Computed values

- Fe2Pd5(001) surface (#15), 7.0 Å film: PBEsol+DMFT calculated band gap 0.00 eV
- Ti2VC(11-20) surface (#194), 5.9 Å film: HSEsol calculated band gap 0.00 eV
- Ta11Ru(001) surface (#71), 6.9 Å film: HSE06 calculated band gap 0.00 eV
- Ir5Co4(110) surface (#139), 11.0 Å film: r2SCAN+rVV10 (remark: not the ground state) calculated band gap 0.00 eV
- Ga3Al2P2Sb3 (#160): HSE06 (remark: doubtful) calculated band gap 0.25 eV
- AlGa3TeS2Se (Cm): HSE06+D3(BJ) calculated band gap 1.76 eV
- TlHCl2 (#11), sheet, 2 layers: r2SCAN+rVV10 calculated band gap 3.65 eV
- CaNb2Ir2 (#139): PBEsol+DMFT calculated band gap 0.00 eV
- MgGe2O3 (C2/m): HSE06 calculated band gap 2.88 eV
- SrNi2Si(100) surface (#59), 7.9 Å film: PBEsol calculated band gap 0.00 eV
- CaAlAsO(11-20) surface (#186), 9.7 Å film: HSE06 calculated band gap 2.90 eV
- HfVS2Se2 (#12), sheet, 2 layers: PBEsol+DMFT calculated band gap 0.00 eV
- Sb5Se8(001) surface (#216), 5.8 Å film: HSE06 calculated band gap 0.00 eV
- M-yttrium tantalate(110) surface (#15), 9.5 Å film: HSEsol calculated band gap 5.31 eV; vs experimental value: bulk YTaO4 (C2/c): optical gap 5.0 eV (single crystal, absorption edge from Tauc plots of polarized transmittance)
- MgCdZn2Te4 (#8): r2SCAN0 calculated band gap 2.74 eV
- NiAgBi2 (#164): OFR2 calculated band gap 0.00 eV
- Ti2NbMoFe2 (#12): r2SCAN calculated band gap 0.00 eV
- K3Na3Cd3Sn2PbS12 (#5): HSE06 calculated band gap 2.59 eV
- Ni2CuAl3(110) surface (#123), 8.2 Å film: HSE03 calculated band gap 0.00 eV
- CdMgZnO3 (#36): CAM-B3LYP calculated band gap 5.78 eV
- Co8N(111) surface (#225), 8.2 Å film: HSE06 calculated band gap 0.00 eV
- MgIrZn2 (#119): PBEsol calculated band gap 0.00 eV
- Co6Zn2CdSi3 (#65): HSE06 calculated band gap 0.00 eV
- BaLaS2F(100) surface (#129), 4.2 Å film: HSE06 calculated band gap 3.12 eV